Computed values

Calculations on a two-dimensional crystal of ordered AlSe$_{0.5}$S$_{0.5}$ in R3m (number of layers: 1) with r2SCAN+D4 yield an electron affinity of 3.92 eV. Experimentally, Sb2Se3 (orthorhombic, Pbnm setting, Pnma) has an ionisation energy of 5.13 eV ((100) face, XPS valence band edge and secondary electron cut-off). With PBE+D3(BJ), we obtain for a sheet of rhombohedral Sb2Se3 in R-3m (2 layers) an ionization potential of 5.15 eV. With r2SCAN, we obtain for Al substituting for Ga (next to 3 As and 1 Sb) in CuPt-ordered Ga2AsSb in R3m (1 in 14) a density of states within about 0.4 eV of the Fermi level of 0.018 states/eV per atom. With revPBE+D3(BJ), we obtain for the (110) surface of Sb2AsS2 in C2/m (11.0 Å film) an ionization potential of 5.08 eV. With r2SCAN+rVV10, we obtain for a two-dimensional crystal of Bi$_{3}$Sb$_{3}$Se$_{4}$Te$_{5}$ (remark: doubtful) an ionization potential of 5.27 eV. With PBE+D3(BJ), we obtain for a sheet of InGaSSe in R3m (1 layer) a formation energy of -0.52 eV per atom. Measurements on SiO2 (P3121) find a volume of 12.58 Å³/atom (diffraction). Calculations on SiO$_{2}$ in I-4 with PET-OMat-S+D3(BJ) (machine-learned potential) yield a volume of 15.8 Å³ per atom. Experimentally, bulk AlP (zincblende, F-43m) has a band gap of 2.45 eV (298 K, indirect). Calculations on the (110) surface of zinc-blende AlP in F-43m (3.9 Å film) with HSE06 yield a theoretical band gap of 3.04 eV. Calculations on ZrVP(1 0 0) in Pnma (13.1 Å thick film) with r2SCAN (remark: doubtful: it includes the strain energy of another functional's geometry) yield a surface energy of 2.45 J/m². With PET-MAD-S 1.6 (machine-learned potential), we obtain for substitutional As on the C site (site 5 of 5) in Sn$_{6}$C$_{5}$Ge in P3m1 (1 of 15 replaced) (remark: doubtful: it includes the strain energy of another functional's geometry) a substitution energy of -0.73 eV. Calculations on ZrNb$_{3}$C$_{4}$(11-20) in R-3m (6.4 Å thick film) with r2SCAN yield a density of states within about 0.2 eV of the Fermi level of 0.405 states/eV per atom. With PBE+SOC, we obtain for WC-type NbN(11-20) (4.4 Å thick film) a density of states within about 0.2 eV of the Fermi level of 0.776 states/eV per atom.